DFT results

Sr₂GeO₄ (strontium orthogermanate) [I4/mmm], under biaxial strain of +1.5% in the (001) plane, other dimensions fixed
functional: GGA-PBEsol
calculated bandgap: 2.6 eV

rhombohedral tungsten disulfide
functional: HSEsol
calculated bandgap: 1.6 eV
experiment: optical gap = 2.07 eV (3R)

TaVN [P3̄m1]
functional: GGA-PBEsol
calculated bandgap: 0.0 eV

BaFeRhP2 [I-4m2], +0.5% uniaxial strain along [001]
functional: HSE
calculated bandgap: 0.0 eV

ordered Mg₀.₅Zn₀.₅O [P3m1], +1.5% [0001] uniaxial strain
functional: vdW-DF-cx
calculated bandgap: 1.8 eV
experiment: Mg0.5Zn0.5O (alloy, P63mc): band gap = 4.5 eV (film)

Zr5Si [R32]
functional: LDA
calculated bandgap: 0.0 eV

Fr₆H₂BrCl₃ [Cm], under biaxial strain of +3% in the (100) plane, other dimensions fixed
functional: HISS
calculated bandgap: 3.9 eV

PdAu₂Zn₂ [R3̄m]
functional: MS0
calculated bandgap: 0.0 eV

Ni₃Al₂Bi [P6̄m2]
functional: HSE
calculated bandgap: 0.0 eV

ReB₂ (rhenium diboride) [R3̄m]
functional: WC
calculated bandgap: 0.0 eV

HfZr2Cu [P4/mmm], on the lattice of HfZr2Ag
functional: r2SCAN+D3(BJ)
calculated bandgap: 0.0 eV

NiPt₂Fe [P4/mmm]
functional: PBEsol+DMFT
calculated bandgap: 0.0 eV

NaAgCdSiS₂Se₂ [P1]
functional: GGA-PBEsol
calculated bandgap: 1.1 eV

ordered InP₀.₅As₀.₂₅Sb₀.₂₅ [I4̄]
functional: HSE
calculated bandgap: 0.7 eV

MoN₂ (molybdenum dinitride) [P6₃/mmc], +0.8% [11̄00] uniaxial strain
functional: GGA-PBEsol
calculated bandgap: 1.0 eV

La₃YSc₄Sb₄ [I4mm], [001]–[100] shear strain: +1.8%
functional: GGA-PBEsol
calculated bandgap: 0.0 eV

Nb₄C₃ [C2/m]
functional: r2SCAN+SOC
calculated bandgap: 0.0 eV

RbLiZnO₂ [I4̄m2]
functional: PBEsol+D3
calculated bandgap: 2.3 eV

ordered In₀.₄Ga₀.₆P₀.₄As₀.₆ [Imm2], under biaxial strain of +2% in the (001) plane, other dimensions fixed
functional: HSE
calculated bandgap: 0.9 eV

LiIn2AsTe2 [I-4m2]
functional: LDA+SOC
calculated bandgap: 0.4 eV

LuYO3 [P21/m]
functional: HSE
calculated bandgap: 3.7 eV

LiRh2Mg [Fm-3m]
functional: GAM
calculated bandgap: 0.0 eV

TaN [P-62m], at 6 GPa
functional: HISS
calculated bandgap: 0.0 eV
experiment: TaN (ε, hexagonal, P-62m) at ambient pressure: band gap = 0 eV (a metal, no gap)

Cs₄H₄TeS₃ [Cm]
functional: r²SCAN
calculated bandgap: 1.5 eV

WNbMoAl [P4mm]
functional: HSE
calculated bandgap: 0.0 eV

AgAuCuZn [Pmmm], constrained to the RhAuCuZn lattice
functional: r²SCAN
calculated bandgap: 0.0 eV

GaB3N3As [R3m]
functional: HISS+SOC
remark: doubtful
calculated bandgap: 0.3 eV

InN (indium nitride) [F4̄3m], -3% (110) biaxial strain
functional: HSE
calculated bandgap: 0.5 eV
experiment: unstrained InN (zincblende, F-43m): band gap = 0.61 eV (direct)

ordered ZnSn₀.₅Ge₀.₅N₂ [I4̄]
functional: WC
calculated bandgap: 0.8 eV

CaWO₄ (calcium tungstate) [P2/c], +1.6% (100) biaxial strain
functional: DD-RSH-CAM
calculated bandgap: 6.5 eV

ordered Cd₀.₅Zn₀.₅S [P4̄m2]
functional: HSE
calculated bandgap: 2.6 eV

RbHgAlF6 [P312]
functional: HSE
calculated bandgap: 5.3 eV